Calculated properties

Experiment gives GaP (P63mc) a band gap of 2.19 eV (nanostructure, film, 10 K, photoluminescence excitation). Experiment gives GaP (zincblende, F-43m) a hole mass of 0.5 m_e (300 K). With HSE06, we obtain for wurtzite gallium phosphide [P63mc, No. 186] a calculated minimum direct energy gap of 2.169 eV and a harmonic mean of the directional hole effective masses of 0.284 m0.